Computed values

TiF$_2$ (titanium fluoride) (Fm-3m) by PBE → volume 11.6 Å³/atom; vs measured: volume = 11.42 Å³/atom (diffraction)